Simulation summary

Crystal & Symmetry & Case & Functional & Remark & Result & measured \\
\hline
SnGe$_{7}$P$_{16}$ (100) surface & P2/m & - & DFT (r2SCAN) & - & surface energy 0.04 J/m² & - \\
Ni$_{3}$Ge$_{2}$ & R-3m & - & r2SCAN+DMFT at 600 K with a fixed double counting & - & magnetic ions' share of the states at the poorer edge of the gap by DMFT, taken as 0 if there is no gap or a wide band sets it 0.00 % & - \\
ZrVTe4 & P-1 & - & r2SCAN+rVV10 & the magnetic order is undecided & largest atomic moment 1.80 μB; magnetisation 0.10 T; size of the spin polarisation at Fermi level 33 %; lead of parallel spins over the best other order -1 meV per magnetic atom & - \\
AuSnF3 & P3 & - & r2SCAN+rVV10 & - & volume 16.5 Å³ per atom & - \\
MoMn$_{5}$C$_{3}$ & Cm & - & DFT-PBEsol & - & magnetic moment 0.84 μB per atom & - \\
CsFeSe$_{2}$ (021) surface & C2/c & - & r2SCAN+rVV10 & - & surface energy 0.44 J/m² & - \\
Co$_{4}$Fe$_{8}$V$_{3}$O$_{18}$(PO$_{4}$)$_{3}$ & C2 & - & r2SCAN+U & - & shear modulus 54 GPa; Young's modulus 143 GPa & - \\
InNbTe3 & P4/nmm & - & r2SCAN+rVV10 & - & volume 29.1 Å³ per atom & - \\
MgSc$_{2}$SiN$_{4}$ & P2$_{1}$/m & - & DFT (r2SCAN) & - & calculated least direct gap 1.67 eV & - \\
VPdCuP$_{2}$ & P2$_{1}$/m & - & r2SCAN+rVV10 & - & density 7.03 g/cm³; energy above competing phases 174 meV/atom; cohesive energy 4.52 eV/atom; states at Fermi level 0.50 per eV per atom & - \\
MgCdGe$_{2}$P$_{4}$ & I-4 & carriers: electrons & HSE06 with spin-orbit coupling where it matters, at 300 K & - & density-of-states mass of the electrons in HSE06 0.70 mₑ & - \\
TiSi2N4 & P21/m & - & DFT (r2SCAN) & - & volume 11.5 Å³ per atom & - \\
Co$_{3}$Cu$_{5}$ & P4/mmm & double counting: fixed, bands: r2scan, kelvin: 600 & r2SCAN+DMFT at 600 K with a fixed double counting, paramagnetic & - & paramagnet's gap by DMFT 0.0 eV; paramagnet's largest lasting local moment along one axis by DMFT 0.59 μB; largest instantaneous local moment along one axis by DMFT 1.54 μB & - \\
In$_{3}$GaSb$_{4}$ & I-42m & - & G0W0@HSE06 with spin-orbit coupling & - & inversion energy by G0W0 (negative if inverted) 0.20 eV; margin of the class by G0W0 0.20 eV; lasting inversion energy by G0W0 0.20 eV & - \\
MnHf$_{3}$Mo$_{8}$O$_{32}$ & R-3m & - & r2SCAN+U & - & calculated band gap 2.55 eV & - \\
ilmenite-type MgSnO3 & R-3 & - & hybrid DFT (HSE06) & - & calculated least direct gap 4.83 eV; calculated band gap with spin-orbit coupling 4.60 eV; density 5.64 g/cm³; energy above competing phases 15 meV/atom & MgSnO3 (phase not stated): optical gap 3.38 eV (film, direct allowed, spray-deposited from 1:1 Mg:Sn solution, annealed at 500 C, Tauc plot) \\
beta-GeS2 & P21/c & no spin & r2SCAN+rVV10 & - & formation energy -0.39 eV per atom & GeS2 (P21/c): formation enthalpy -125 kJ/mol (at 298 K, by fluorine bomb calorimetry) \\
Co3Ge & Cmcm & - & DFT (r2SCAN) & - & shear modulus 73 GPa; Young's modulus 195 GPa & - \\
V$_{4}$MnFe$_{2}$ & I4/mmm & - & DFT (r2SCAN) & - & density 6.99 g/cm³; energy above competing phases 15 meV/atom; cohesive energy 4.58 eV/atom; states at Fermi level 0.64 per eV per atom & - \\
Zr2W2Mn3 & P6/mmm & - & DFT (r2SCAN) & - & density 10.47 g/cm³; energy above competing phases 119 meV/atom; cohesive energy 5.31 eV/atom; states at Fermi level 0.80 per eV per atom & - \\
MoS2-type rhenium dinitride & P6$_{3}$/mmc & - & DFT (r2SCAN) & - & volume 11.6 Å³ per atom & - \\
HoFe2SiC & Cmcm & - & DFT (r2SCAN) & 4f moments left out & largest atomic moment 1.81 μB; magnetisation 0.00 T; size of the spin polarisation at Fermi level 0.00 %; lead of parallel spins over the best other order -112 meV per magnetic atom & - \\
LaTiN$_{2}$ (111) surface & P4/nmm & - & DFT-PBEsol & - & surface energy 1.44 J/m² & - \\
Mn3F8 & Cmmm & - & r2SCAN+U & - & shear modulus 27 GPa; Young's modulus 74 GPa & - \\
LiBiO3 & Pccn & - & r2SCAN+rVV10 & - & formation energy -1.40 eV per atom & - \\
V$_{4}$Rh & C2/m & - & DFT (r2SCAN) & - & formation energy -0.25 eV per atom & - \\
Fe$_{3}$GaO$_{6}$ & P-1 & - & r2SCAN+U & - & largest atomic moment 3.96 μB; magnetisation 0.00 T; lead of parallel spins over the best other order -177 meV per magnetic atom & - \\
Na2Sn2Se3 & C2/c & - & rev-vdW-DF2 & - & magnetic moment 0.00 μB per atom & - \\
lithium iron(III) diphosphate (LiFeP$_{2}$O$_{7}$) & P-1 & (010) facet & r2SCAN+U & may be polar & surface energy 0.55 J/m² & - \\
Zn2MnSnO6 & P-31c & - & r2SCAN+U+rVV10 & - & density 6.15 g/cm³ & - \\
K$_{2}$AgHgAsSe & P-3m1 & - & r2SCAN+rVV10 & - & magnetic moment 0.00 μB per atom & - \\
V$_{3}$CoNi$_{2}$Si$_{3}$ (001) surface & Pnma & - & DFT (r2SCAN) & - & work function 4.10 eV & - \\